Computed values

## Cu₃Y₇Te₁₂ (P1, triclinic)
r²SCAN results
D_calc: 5.65 g cm⁻³
energy relative to the most stable decomposition products: 17 meV per atom
cohesive energy of the solid: 4.43 eV atom⁻¹

## ZrNa₂Ge₂O₇ (P1̄, triclinic)
r²SCAN results
E-modulus: 98 GPa

## Sc3CuAl3Si2 (P-62m), (20-21) surface
r²SCAN results
E_surf: 1.45 J m-2

## ZnSr (Pnma, orthorhombic), (101) facet
RPBE results
ΔE_N (RPBE): -0.63 eV

## β-Si3N4 (P63/m), (10-10) surface
r²SCAN results
remark: may be polar
E_surf: 2.62 J m-2
measured: Si3N4 (phase not stated): mean surface energy = 1.8 J/m² (clean powder)

## AlFe₃Y₂ (R3̄m, rhombohedral), (101̄1) facet
r²SCAN results
work function: 2.55 eV

## X2-scandium oxyorthosilicate (C2/c, monoclinic)
the study of doping limits (r2SCAN, against HSE06's band edges) results
n-type doping limit below the conduction band minimum: 0.71 eV
p-type pinning level E_pin − E_VBM: 1.40 eV

## Ga₄HgAs₄S (R3m, rhombohedral), (112̄0) facet
band alignment (HSE06, as a correction to r2SCAN+rVV10) results
CBM energy above the H⁺/H₂ level at pH 7 (HSE06): -0.25 eV
OER driving force of photogenerated holes at pH 7 from HSE06: 0.17 eV
min(HER margin, OER margin) at pH = 7 (HSE06, most stable surface): -0.25 eV

## Ni7CrTa16O48 (C2/m)
r2SCAN+U results
remark: the magnetic order is undecided
highest magnetic moment on any atom: 2.95 μB
J_s: 0.03 T
energy change from FM to the most stable non-FM ordering: -11 meV per magnetic atom

## praseodymium oxysulfide (P3̄m1, trigonal)
r²SCAN results
G-modulus: 58 GPa
E-modulus: 147 GPa

## CeTeO5 (C2/c), element: O, face: (1 0 0)
r²SCAN results
energy to create one oxygen vacancy on a crystal facet: -0.01 eV

## As2P2S7 (P21/c)
r2SCAN+rVV10 results
magnetization M: 0.00 μB/atom

## FeVAs₂ (Pbcn, orthorhombic)
r²SCAN results
theoretical bandgap energy: 0.00 eV

## Hg₃TeSe₂ (Cc, monoclinic)
r2SCAN+rVV10 results
particle elongation (Gibbs–Wulff construction): 1.04
equilibrium crystal shape (ECS) flatness: 1.014
percentage of total facet area from the dominant form in the equilibrium morphology: 29 %
surface energy weighted by Wulff facet area fractions: 0.29 J m-2
ΔE_f (5 nm particle): -0.129 eV atom⁻¹
sphericity Ψ of the equilibrium particle shape: 0.91

## Al₃Ni₄Li (P4/mmm, tetragonal)
r²SCAN results
magnetization M: 0.00 μB/atom

## tungsten(II) chloride (Cmce, orthorhombic)
r²SCAN results
formation enthalpy: -0.93 eV atom⁻¹
measured: formation enthalpy = -255 kJ/mol (298 K)

## Ir₂In₂O₇ (Fd3̄m, cubic), (110) facet
r2SCAN+rVV10 results
work function: 5.32 eV

## AgIrLa₄ (F4̄3m, cubic), point defect V_Ir×, at the Ir-rich extreme
r²SCAN results
ΔE_f: 2.58 eV

## CdZn3S4 (I-42m)
HSE results
theoretical minimum direct band gap: 2.89 eV
theoretical band gap with SOC: 2.86 eV
D_calc: 4.28 g cm⁻³
energy relative to the most stable decomposition products: 10 meV per atom
measured: Cd0.25Zn0.75S (alloy, P63mc): band gap = 3.2 eV (film, optical absorption)

## ZnCdSi₂As₄ (I4̄, tetragonal), (101) facet
r²SCAN results
E_surf: 0.72 J m-2

## GaSb₂₄As₇S₄₈ (Cm, monoclinic)
r2SCAN+rVV10 results
magnetization M: 0.00 μB/atom

## CuCrO2 (R-3m)
r2SCAN+U results
D_calc: 5.60 g cm⁻³
energy relative to the most stable decomposition products: -59 meV per atom

## VScB₄ (P6/mmm, hexagonal), (112̄4) facet
GGA-PBEsol results
E_surf: 3.20 J m-2

## Ho3Co4Ga4 (Immm)
revTPSS results
remark: 4f moments left out
magnetization M: 0.00 μB/atom

## X1-lanthanum oxyorthosilicate, (101̄) facet
HSE06, as a correction to r2SCAN results
HSE06 electron affinity: 0.69 eV
IP (HSE06): 6.91 eV

## ZnSbO₂Cl (P2₁/m, monoclinic)
r2SCAN+rVV10 results
mean atomic volume: 16.2 Å³/atom

## TaTi₁₅Hf₈O₄₈ (Cm, monoclinic)
r²SCAN results
remark: the magnetic order is undecided
magnetization M: 0.01 μB/atom

## Ga₂MgSiN₄ (Pmn2₁, orthorhombic), (110) facet
GGA-PBEsol results
ionization potential (IP): 5.10 eV

## PtPd₃Se₄ (P4₂/m, tetragonal)
RPBE results
remark: −0.42 eV and −0.01 eV on other faces
ΔE_H (RPBE): 0.17 eV

## SnIn₂Te (I4̄2d, tetragonal)
HSE06 with spin-orbit coupling where it matters, at 300 K results
hole density-of-states effective mass (HSE06): 0.61 mₑ

## Pu2Sn (P63/mmc)
r²SCAN results
mean atomic volume: 27.7 Å³/atom

## OsTaZr (Imma, orthorhombic), (112) facet
r²SCAN results
E_surf: 2.76 J m-2